DFT results

With HSE06@PBE, we obtain for InBr [Cmcm] (on the lattice of InI) a calculated smallest direct gap of 2.021 eV. In experiments on unstrained InBr (Cmcm), the smallest direct gap is 2.33 eV (2 K, polarised reflection).
With HSE06@PBE, we obtain for KAs4O6Br [P6/mmm] (on the lattice of KAs4O6Cl) a calculated smallest direct gap of 4.546 eV.
With HSE, we obtain for AlInN2 (aluminum indium nitride) [R-3m, no. 166] (on the lattice of ScInN2) a calculated smallest direct gap of 2.156 eV. Experiment gives Al0.5In0.5N (alloy, wurtzite, P63mc) an optical gap of 2.56 eV (film, sputtered on sapphire, degenerate n-type 10^20-10^21 cm-3, Burstein-Moss shifted).
Calculations on AlSb (aluminum antimonide) (-3% uniaxial strain along [110]) with GW (G₀W₀@PBE) yield a calculated smallest direct gap of 2.207 eV. As measured, unstrained AlSb (F-43m) has a smallest direct gap of 2.22 eV (300 K, optical).
With HSE, we obtain for KLiSe (potassium lithium selenide) [P4/nmm, no. 129] (+1.5% biaxial strain in the (110) plane) a calculated smallest direct gap of 3.560 eV.
Calculations on rocksalt NaBr with GGA-PBEsol yield a calculated smallest direct gap of 4.059 eV. Experiment gives NaBr (Fm-3m) a band gap of 7.1 eV.
Calculations on TiSiC2 [P3m1, no. 156] with B3LYP yield a calculated smallest direct gap of 2.128 eV.
With HSE06@PBE, we obtain for anti-La2O3-type Mg3Sb2 (at 2 GPa) a calculated smallest direct gap of 1.770 eV.
With AM05, we obtain for antifluorite Li2S [Fm-3m, no. 225] (+1.2% biaxial strain in the (111) plane) a calculated smallest direct gap of 4.117 eV.
Calculations on LiBeAs (lithium beryllium arsenide) [P4/nmm, no. 129] with GW (G₀W₀@PBE) yield a calculated smallest direct gap of 2.106 eV.
With GW (G₀W₀@PBE), we obtain for antifluorite Li2O (+1.5% shear strain between [001] and [110]) a calculated smallest direct gap of 7.845 eV.
Calculations on antifluorite Na2Se [Fm-3m, no. 225] with PW91 yield a calculated smallest direct gap of 2.100 eV.